First-principles data

At the DFT (LDA) level, a Hf₃ZrC₂N₂(010) slab (space group C2/m, #12) (4.9 Å thick) (remark: doubtful: it includes the strain energy of another functional's geometry) shows a specific surface energy of 3.9 J/m^2.
At the rev-vdW-DF2 level, tetragonal yttrium disilicide shows a density of states N(E) averaged over approximately E_F ± 0.4 eV of 0.445 states/eV per atom.
At the DFT (r2SCAN) level, the point defect Hᵢ× in La₂FeAlO₆ (space group R3̄, #148) (40-atom supercell) (remark: not the ground state) shows a largest displacement of a host atom of 0.369 Å.
According to DFT (PBEsol), the (001) surface of ZrTiO4 (space group P21) (5.1 Å film) has an E_vac − E_VBM of 4.7 eV.
At the DFT (PBEsol) level, the point defect Pd(Co) in Mn₆IrCo (space group P6̄m2, #187) (1-in-6 replacement) shows a ΔE_sub of 0.1 eV.
According to PET-OMAD-S (machine-learned potential), the point defect Br(Te) (site 3 of 3) in MgZn₂Te₃ (space group Cc, #9) (1-in-18 replacement) has a ΔE_sub of -0.2 eV.
According to rev-vdW-DF2, the point defect Cr(Nb) (site 1 of 3) in Nb₃MoAl₂C₂ (space group P3m1, #156) (1-in-12 replacement) (remark: doubtful: it includes the strain energy of another functional's geometry) has a ΔE_sub of 1.2 eV.
According to AM05, NaCaNi₄In₄ (space group P1̄, #2) has a calculated energy band gap of 0.0 eV.
At the DFT (r2SCAN) level, the (100) surface of Pt2GeSn (space group Pmmn) (6.0 Å film) shows a workfunction of 4.7 eV.
According to hybrid DFT (HSE06), the point defect Sr(Ca) in CaLaPd₅P₂ (space group P4/mmm, #123) (1-in-4 replacement) has a ΔE_sub of 0.6 eV.
At the MS-B86bl level, a (112̄0) thin film of YIr₂O₆ (approximately 10 Å thick, indexed in the ordered unit cell, with C on the outermost O sites) shows a workfunction of 5.2 eV.
At the EAM (force field) level, a Fe₃CoPt₄(110) slab (space group P4/mmm, #123) (3.8 Å thick) shows a specific surface energy of 2.7 J/m^2.
According to rev-vdW-DF2, BaSrIrBiO6 (space group P1) (remark: doubtful: it includes the strain energy of another functional's geometry) has a formation energy of -1.9 eV per atom.
At the DFT (r2SCAN) level, the point defect Al(As)× (next to 1 Al, 1 Ga and 2 In) in In₂GaAl₃As₆ (space group P31m, #157) (36-atom supercell) (remark: doubtful) shows a net μ_spin per cell of 0.250 Bohr magnetons and a maximum spin magnetic moment on a single atom of 0.033 Bohr magnetons.
At the DFT (PBEsol) level, the (001) surface of Ti3Zn2N (space group P4132) (10.1 Å film) shows a specific surface energy of 2.4 J/m^2.
According to HSE06+D3(BJ), a free-standing 2D crystal of Ta₂Se (space group P4/nmm, #129) (N = 3 layers) has a calculated energy band gap of 0.0 eV. In the lab, bulk Ta2Se (P4/nmm) shows a band gap of 0 eV (a metal, no gap).